Simulation summary

Formula & Space group & System & measured & Theory & Remark & Result \\
\hline
Ga2TeSe & P-3m1 & sheet, 3 layers & GaTe0.5Se0.5 (alloy, monoclinic, C2/m): band gap = 1.8 eV (nanostructure, photoluminescence) & HSE06@PBE & - & calculated VBM–CBM gap 1.4 eV \\
ZrSSe & P3m1 & sheet, 1 layer & - & HSE06@PBE & - & CBM depth below vacuum 4.7 eV \\
Heusler LiPd2Ge(110) & - & 10.6 Å film & bulk LiPd2Ge (Fm-3m): band gap = 0 eV (a metal, no gap) & PBEsol & - & calculated VBM–CBM gap 0.0 eV \\
ordered SrZr0.5Ti0.5O3 & No. 123 & - & - & r²SCAN0 & - & calculated VBM–CBM gap 5.0 eV \\
Ni3Al4 & No. 12 & - & - & PBEsol & doubtful: it includes the strain energy of another functional's geometry & formation enthalpy -0.4 eV atom⁻¹ \\
RhIrO4(100) & No. 65 & 12.8 Å film & - & revPBE & - & electron work function 6.2 eV \\
MgSiSb2(010) & No. 33 & 4.5 Å film & - & HSE06@PBE & - & calculated smallest valence-to-conduction band gap at the same k-point 1.414 eV \\
RuCuAl4(100) & No. 97 & 12.0 Å film & - & vdW-DF-C09 & - & electron work function 4.1 eV \\
RbNiCl3 & No. 194 & neutral missing rubidium atom (v_Rb), 30-atom cell & - & PBEsol & - & average outward relaxation of the first-neighbor shell around the defect 0.036 Å; displacement d_max of the most displaced host atom 0.063 Å \\
PdNiSi2(001) & No. 11 & 11.7 Å film & - & PBEsol & - & average nearest-neighbor distance ⟨dNN⟩ 2.306 Å; film thickness (nucleus to nucleus) 10.44 Å; minimum distance between any two atoms 2.260 Å \\
Ge2InSbTe5 & No. 156 & - & - & rev-vdW-DF2 & - & mean density of states in a window of roughly ±0.4 eV centred on EF 0.322 states/eV per atom \\
PaC2 & No. 139 & - & - & MACE-MPA-0 (machine-learned potential) & - & formation enthalpy -0.4 eV atom⁻¹ \\